Simulation summary

r2SCAN+U gives infinite-layer CaCuO2 (remark: without LO-TO splitting) a highest Γ-point phonon frequency of 603 cm^-1. Experimentally, CaCuO2 (infinite-layer, P4/mmm) has a highest zone-centre phonon of 573 cm⁻¹ (film, 300 K, infrared reflectivity).

r²SCAN predicts that BiScS3 (Pnma) (remark: without LO-TO splitting) has a highest Γ-point phonon frequency of 336 cm^-1.

r²SCAN predicts that NiO36Sr18Ti8 (C2/m, No. 12) (remark: without LO-TO splitting) has a highest Γ-point phonon frequency of 816 cm^-1.

HSE gives BeS2 (P-421m, No. 113) (remark: without LO-TO splitting) a highest Γ-point phonon frequency of 626 cm^-1.

r2SCAN+U gives cubic MnO3Sr (remark: without LO-TO splitting) a highest Γ-point phonon frequency of 500 cm^-1. Experiment gives it a highest zone-centre phonon of 508 cm⁻¹ (polycrystal, 95.8% dense, 80 K, Raman).

r²SCAN gives GaHf2TaO8 (I-42m) (remark: without LO-TO splitting) a highest Γ-point phonon frequency of 758 cm^-1.

r2SCAN+U gives CuO3Sr2 (Immm, No. 71) (remark: without LO-TO splitting) a highest Γ-point phonon frequency of 536 cm^-1.

r²SCAN predicts that Ca2Ga2O5 (Ima2, No. 46) (remark: without LO-TO splitting) has a highest Γ-point phonon frequency of 754 cm^-1.

r²SCAN gives keatite O2Si (remark: without LO-TO splitting) a highest Γ-point phonon frequency of 1244 cm^-1. As measured, O2Si (rutile (stishovite), P42/mnm) has a highest zone-centre phonon of 967 cm⁻¹ (Raman scattering).

PBE0 predicts that LuZn3Hf3F21 (Cmc21) (remark: without LO-TO splitting) has a highest Γ-point phonon frequency of 661 cm^-1.

r²SCAN predicts that AlB3CaO7 (P3m1, No. 156) (remark: without LO-TO splitting) has a highest Γ-point phonon frequency of 1290 cm^-1.

HSE06+D3 gives As2Te2Se (R-3m) (remark: without LO-TO splitting) a highest Γ-point phonon frequency of 241 cm^-1.

r²SCAN gives 4H-CSi (remark: without LO-TO splitting) a highest Γ-point phonon frequency of 929 cm^-1. In the lab, CSi (3-layer polytype, F-43m) shows a highest zone-centre phonon of 795 cm⁻¹ (Raman).

HSE predicts that AlLuO3 (P63/mmc, No. 194) (remark: without LO-TO splitting) has a highest Γ-point phonon frequency of 858 cm^-1.

r2SCANh gives AlCdCsP2 (Cccm, No. 66) (remark: without LO-TO splitting) a highest Γ-point phonon frequency of 417 cm^-1.

r²SCAN gives Ge4O18Si5 (C2/c, No. 15) (remark: without LO-TO splitting) a highest Γ-point phonon frequency of 1206 cm^-1.

r2SCAN+U predicts that O18Rh11V (P3, No. 143) (remark: without LO-TO splitting) has a highest Γ-point phonon frequency of 625 cm^-1.

r2SCANh predicts that Br3I3Zn2 (C2, No. 5) (remark: without LO-TO splitting) has a highest Γ-point phonon frequency of 216 cm^-1.

PBEsol+U gives AlCr2Nb3O12 (P2/c, No. 13) (remark: without LO-TO splitting) a highest Γ-point phonon frequency of 831 cm^-1.

r2SCANh predicts that Hg2LaNaO12Ti4 (Imm2, No. 44) (remark: without LO-TO splitting) has a highest Γ-point phonon frequency of 804 cm^-1.

PBE0 gives CdF5Lu (C2/c, No. 15) (remark: without LO-TO splitting) a highest Γ-point phonon frequency of 562 cm^-1.

r²SCAN predicts that O6S2Sr (R-3, No. 148) (remark: without LO-TO splitting) has a highest Γ-point phonon frequency of 1230 cm^-1.

HSEsol gives As4BeHgSi2 (I-4, No. 82) (remark: without LO-TO splitting) a highest Γ-point phonon frequency of 494 cm^-1.

r²SCAN gives BOF (Pbca) (remark: without LO-TO splitting) a highest Γ-point phonon frequency of 1415 cm^-1.